Calculated properties

r2SCAN meta-GGA gives Ca3Ti3Cu4 (space group Amm2) a mean atomic volume of 22.0 Å³ per atom.
r2SCAN meta-GGA predicts that CuGa<sub>3</sub>O<sub>6</sub> (space group P2/m, no. 10) has a mean atomic volume of 10.4 Å³ per atom.
r2SCAN+rVV10 gives Bi2SiSe5 (space group P-1) a mean atomic volume of 28.3 Å³ per atom.
r2SCAN meta-GGA predicts that In<sub>2</sub>Si (space group Fm-3m, no. 225) has a mean atomic volume of 25.2 Å³ per atom.
r2SCAN+U predicts that CaAg<sub>3</sub>VO<sub>4</sub> (space group P-1, no. 2) (spin-restricted) has a mean atomic volume of 14.1 Å³ per atom.
r2SCAN meta-GGA gives Nb<sub>2</sub>Rh<sub>2</sub>B<sub>3</sub> (space group Pc, no. 7) a mean atomic volume of 11.3 Å³ per atom.
r2SCAN+rVV10 predicts that Zn<sub>4</sub>PF<sub>5</sub> (space group Cmcm, no. 63) has a mean atomic volume of 14.0 Å³ per atom.
r2SCAN meta-GGA predicts that ScSi<sub>3</sub>N<sub>5</sub> (space group P6<sub>3</sub>/mmc, no. 194) has a mean atomic volume of 9.9 Å³ per atom.
r2SCAN meta-GGA predicts that Cr<sub>3</sub>Ni<sub>3</sub>Pd (space group Imm2, no. 44) (spin-restricted) has a mean atomic volume of 11.4 Å³ per atom.
r2SCAN meta-GGA predicts that Ga<sub>3</sub>AlO<sub>3</sub> (space group Cmc2<sub>1</sub>, no. 36) has a mean atomic volume of 15.1 Å³ per atom.
GGA-PBEsol gives Na<sub>3</sub>Mg<sub>3</sub>Hf<sub>7</sub>TaN<sub>14</sub> (space group R3, no. 146) a mean atomic volume of 11.3 Å³ per atom.
r2SCANh gives dimolybdenum trioxide (space group Pbcn, no. 60) a mean atomic volume of 10.6 Å³ per atom.
r2SCAN+U+rVV10 predicts that NiSc2SbO6 (space group I212121) has a mean atomic volume of 12.0 Å³ per atom.
r2SCAN meta-GGA gives Ca<sub>5</sub>CAs<sub>2</sub> (space group P2<sub>1</sub>/c, no. 14) a mean atomic volume of 25.6 Å³ per atom.
r2SCAN+rVV10 gives Cr2SnTe5 (space group P3m1) a mean atomic volume of 27.9 Å³ per atom.
r2SCAN+U gives BeCoAlO<sub>4</sub> (space group Pnma, no. 62) a mean atomic volume of 8.1 Å³ per atom.
r2SCAN meta-GGA gives Fe<sub>5</sub>N (space group C2/c, no. 15) a mean atomic volume of 11.0 Å³ per atom.
r2SCAN+rVV10 gives CuMnOSe (space group P-1, no. 2) a mean atomic volume of 15.9 Å³ per atom.
r2SCAN+rVV10 gives Co<sub>3</sub>Sn<sub>3</sub>As<sub>4</sub> (space group P2<sub>1</sub>/c, no. 14) a mean atomic volume of 17.4 Å³ per atom.
r2SCAN+rVV10 predicts that Rb<sub>2</sub>CdOF<sub>2</sub> (space group Immm, no. 71) has a mean atomic volume of 19.6 Å³ per atom.
r2SCAN+rVV10 predicts that CuPdTe3 (space group P21/m) has a mean atomic volume of 24.1 Å³ per atom.
r2SCAN+rVV10 predicts that tetraphosphorus trisulfide (space group R3m, no. 160) has a mean atomic volume of 24.1 Å³ per atom. As measured, P4S3 (Pnma) has a volume of 24.29 Å³/atom (diffraction).
r2SCAN meta-GGA gives CaLa3Mg5 (space group I41/amd) a mean atomic volume of 30.8 Å³ per atom.
r2SCAN+D4 predicts that Sb<sub>4</sub>Po<sub>4</sub>SeS (space group P2/m, no. 10) has a mean atomic volume of 31.8 Å³ per atom.